At the HSE level, Ge7WTe16 in I-4, no. 82 shows a theoretical bandgap of 0.53 eV. According to an optimally tuned hybrid with spin-orbit coupling, MgBeSn2As4 in I-4, no. 82 has a theoretical bandgap of 1.22 eV. According to HSE, Ca3TeO6 in R-3, no. 148 has a theoretical bandgap of 4.96 eV. According to evGW0, Sn2GeSi in I-42d, no. 122 has a theoretical bandgap of 0.57 eV. According to HSE, Hg2ZnS3 in Cmc21, no. 36 has a theoretical bandgap of 1.29 eV. According to HSE, ZrOTe in P4/nmm, no. 129 has a theoretical bandgap of 1.31 eV. At the r2SCANh level, Zn8GaO5(BO3)2(OH)3 in C2 shows a theoretical bandgap of 3.73 eV. According to HSE, Cu2MgIn2S5 in Cm, no. 8 has a theoretical bandgap of 1.26 eV. At the HSE level, Nb2O5 in C2 shows a theoretical bandgap of 3.28 eV. In the lab, Nb2O5 (orthorhombic T-phase, Pbam) shows a band gap of 3.42 eV (powder, UV-vis spectroscopy). At the HSE level, rutile GeO2 shows a theoretical bandgap of 3.82 eV. Experiment gives it a band gap of 4.68 eV (rutile, 10 K, optical absorption). According to HSE, Ag16Cu8NiO4(PO4)7 in P1, no. 1 has a theoretical bandgap of 0.67 eV. At the GW (G₀W₀@r2SCAN) level, Sr2ZnGe2O7 in P-421m, no. 113 (start: r²SCAN) shows a theoretical bandgap of 6.04 eV. In experiments on it, the band gap is 4.31 eV (powder, 295 K, diffuse reflectance).